Simulation summary

Ag (space group Fm-3m) was studied in PBE, where its Poisson's ratio (Hill average) equals 0.363, its longitudinal speed of sound in a polycrystal equals 3.574 km/s, its transverse speed of sound in a polycrystal equals 1.655 km/s and its elastic Debye temperature equals 212.5 K. Measurements on it find a Poisson's ratio of 0.38 (bulk), a longitudinal speed of sound of 3.6 km/s (isotropic), a transverse speed of sound of 1610 m/s, or 1.61 km/s (298 K) and a Debye temperature of 210 K (fcc, at T near the Debye temperature, x-ray diffraction).
Within PBE, LuAlO$_{3}$ (space group C2/m) (external pressure of 4 GPa) is found to have a volume of 11 Å³ per atom.
WSSe (space group P-6m2) was studied in GW (G0W0@PBE) (remark: doubtful), where its calculated band gap equals 1.2 eV. When WSSe (P3m1) is measured, the optical gap is 1.9 eV (film, 1 layer, 0 K, photoluminescence).
Within PBEsol, A7 Sb ((0001)-plane biaxial strain: +2%, cell clamped out of plane) is found to have an energy relative to the unstrained cell of 9.048 meV/atom and a mean in-plane stress, positive in tension of 2.377 GPa.